[r²SCAN] spinel Sc2MnSe4, ε = -4.5% along [001], all other strain components zero: magnetic moment per atom = 0.71 μ_B/atom; vs observed: unstrained Sc2MnSe4 (Fd-3m): saturation moment per atom 0.6786 μB (single crystal, in a saturating field, 0.5 K, pulsed-field magnetization to 23 T)
[PBE] tetragonal TiTaO4 (I4_1md): magnetic moment per atom = 0.16 μ_B/atom